Simulation summary

MgTiBr₆ (R3̄) by r²SCAN+rVV10 -> V/N 26 Å3/atom
TlCrMo₂O₈ (Pnma) by r²SCAN+U -> V/N 16 Å3/atom
CsCdP₇ (P321) by r2SCAN meta-GGA -> V/N 30 Å3/atom
Cu₂PdI₄ (P1̄), ISPIN = 1 by HSE06+D3 -> V/N 28 Å3/atom
BaPtO₃ (Pm3̄m) by HSE06 hybrid DFT -> V/N 13 Å3/atom
Mg₂PN₃ (Cc) by r2SCAN meta-GGA -> V/N 11 Å3/atom; vs experiment: Mg2PN3 (Cmc21): volume 10.87 Å³/atom (diffraction)
TlLaSe₂ (Fm3̄m) by HSEsol -> V/N 25 Å3/atom
Ba₃Fe₂ReO₉ (P6₃/mmc) by r2SCAN meta-GGA -> V/N 13 Å3/atom
K₃FeTe₂O₉ (R3̄m) by r2SCAN meta-GGA -> V/N 13 Å3/atom
LaPt₂Si (Cmcm) by DFT (PBE) -> V/N 20 Å3/atom
TlCd₄AsSe₄ (Imm2) by r²SCAN+rVV10 -> V/N 29 Å3/atom
RuBi4Br2 (C2/m) by r²SCAN+rVV10 -> V/N 31 Å3/atom
Tl₂Ra₂O₅ (Cc) by r2SCAN meta-GGA -> V/N 19 Å3/atom
Cs2MnVF6 (Pmma) by r²SCAN+U -> V/N 19 Å3/atom
Ra₂PdTeO₆ (Fm3̄m) by r2SCAN meta-GGA -> V/N 15 Å3/atom
LiLaSnP2 (R3m) by r2SCAN meta-GGA -> V/N 24 Å3/atom